According to DFT-r2SCAN, monoclinic Y6Ge3SeS2 (space group #12) has an interband ε2 (0.5 eV) of 16, an interband ε2 (0.75 eV) of 13, an interband ε2 (1 eV) of 13, an interband ε2 (1.25 eV) of 13, an interband ε2 (1.5 eV) of 12 and an interband ε2 (2 eV) of 9.5.
According to DFT-r2SCAN, Sr2MgAu4Zn3 (space group P-4m2) has a shear modulus of 14.8 GPa, a Young's modulus of 41.4 GPa, a Poisson ratio of 0.40, a density of 9.00 g/cm³, a hydrostatic bulk modulus of 66.7 GPa and a universal anisotropy index of 1.4.
At the DFT-r2SCAN level, orthorhombic Au5In (space group #65) shows a mean Bader charge (Au) of -0.19 e and a mean Bader charge (In) of 0.95 e.
According to DFT-r2SCAN, tetragonal Zr4GaGe (space group #124) has a plasma frequency of 3.71 eV, a rms Fermi velocity of 3.82 ×10⁵ m/s, a resistivity times mean free path of 14.6 ×10⁻¹⁶ Ω m², a lowest plasma frequency of 3.26 eV, a highest plasma frequency of 4.48 eV and a resistivity times mean free path along best axis of 11.3 ×10⁻¹⁶ Ω m².
At the DFT-r2SCAN level, orthorhombic Ba2InSi (space group #38) (remark: metallic, and in good metals electrons carry most of the heat) shows a bulk over shear modulus of 1.59, a longitudinal sound speed of 3.36 km/s, a transverse sound speed of 1.97 km/s, a mean sound speed of 2.18 km/s, a Debye temperature of 195 K and a minimum lattice thermal conductivity of 0.37 W/(m K).
At the r2SCAN+rVV10 level, orthorhombic Ag2SnGeTe4 (space group #42) shows an elastic constant (C11) of 48.5 GPa, an elastic constant (C12) of 19.8 GPa, an elastic constant (C13) of 25.5 GPa, an elastic constant (C22) of 106 GPa, an elastic constant (C23) of 34.4 GPa and an elastic constant (C33) of 36.4 GPa.
At the DFT-r2SCAN level, hexagonal Ir (space group #194) shows a volume of 14 Å³/atom. In experiments on Ir (Fm-3m), the volume is 14.15 Å³/atom (diffraction).
According to DFT-r2SCAN, monoclinic La2Cr2Si2N (space group #12) has a nearest neighbours (Cr–N) of 1.98 Å, a nearest neighbours (Cr–Si) of 2.53 Å and a nearest neighbours (La–N) of 2.65 Å.
At the DFT-r2SCAN level, tetragonal Co2Pd (space group #139) shows a site moments (Co) of 2.06 μB and a site moments (Pd) of 0.32 μB.
According to DFT-r2SCAN, rhombohedral RbGa(SeO3)(SeO4) (space group #166) has a formation energy of -1.3 eV/atom.
According to r2SCAN+rVV10, monoclinic Tl2PbPuSe4 (space group #10) has a nearest neighbours (Pu–Se) of 2.81 Å, a nearest neighbours (Pb–Se) of 3.04 Å and a nearest neighbours (Tl–Se) of 3.19 Å.
At the DFT-HSE06 level, trigonal BaMgMo2O8 (space group #164) shows a theoretical band gap of 5.7 eV.